GeS (R3m)
functional: PET-OMAD-S (machine-learned potential)
remark: without LO-TO splitting
maximum zone-center phonon frequency (no LO-TO splitting): 177 cm^-1

Zn4Hg2SeSTe4 (C2)
functional: DFT-r2SCAN
atomic volume: 28.1 A^3/atom

Ru5PdGe2Si (Amm2), pressure: 3 GPa
functional: TPSS
electronic DOS in a window of about ±0.2 eV centered on the Fermi energy: 0.783 states/eV per atom

rock-salt NaF
functional: DFT-PBE
atomic volume: 12.9 A^3/atom
experimental value: volume 12.49 Å³/atom (341 K, diffraction)

YNbO4 (P2/c)
functional: DFT-PBE
atomic volume: 12.5 A^3/atom
experimental value: YNbO4 (C2/c): volume 12.36 Å³/atom (diffraction)

α-TiNBr (Pmmn), +0.75% biaxial strain in the (001) plane
functional: PET-OMAD-S+D3(BJ) (machine-learned potential)
remark: without LO-TO splitting
maximum zone-center phonon frequency (no LO-TO splitting): 623 cm^-1

Ta3WC2 (P-3m1), ordered, space group P-3m1, 25% unlike pairs
functional: DFT-r2SCAN
electronic DOS in a window of about ±0.4 eV centered on the Fermi energy: 0.295 states/eV per atom
ΔE relative to the P3m1 configuration: -0.593 meV/atom

InAu7O4 (C2/m)
functional: DFT-r2SCAN
remark: doubtful
hole effective mass m_h* harmonically averaged over directions: 1.030 m₀

BeCo (Pm-3m)
functional: revTPSS
theoretical VBM–CBM gap: 0.00 eV

ordered Hf0.25Zr0.75O2 (P-42m)
functional: DFT (LDA)
formation energy from the elements: -3.96 eV per atom

ZrSnS4 (P-3m1)
functional: PBE+D3(BJ)
D_calc: 4.223 g/cm^3
mean nearest-neighbour distance: 2.569 angstrom
cell length a: 3.651 angstrom
cell length c: 11.52 angstrom
mean bond length between the Zr site and its 6 nearest neighbours: 2.561 angstrom

In2Al5PAs6 (Cm), shear strain of +5.4% between the [100] and [010] directions
functional: HSE06@PBE
theoretical minimum direct band gap: 1.825 eV

Si3GeSn2 (Cm)
functional: MACE-MPA-0 (machine-learned potential)
remark: without LO-TO splitting
maximum zone-center phonon frequency (no LO-TO splitting): 381 cm^-1

Ba2HfPbO6 (P4/mmm), -2.4% uniaxial strain along [001]
functional: DFT-PBE
energy relative to the unstrained structure: 6.524 meV/atom
σ_uniaxial (tensile > 0): -5.765 GPa

BiSb3Se2Te4, sheet, ΔL/L_0 = +1.6% along the in-plane direction orthogonal to a shortest lattice vector, other dimensions clamped
functional: DFT-PBEsol
CBM depth below vacuum: 4.54 eV

Na5LiS6 (Amm2), pressure: 2 GPa
functional: DFT-PBE
cell length a: 5.248 angstrom
unit cell dimension b: 12.82 angstrom
cell length c: 7.350 angstrom
D_calc: 2.110 g/cm^3
mean nearest-neighbour distance: 2.465 angstrom
smallest first-neighbour distance of sodium: 2.812 angstrom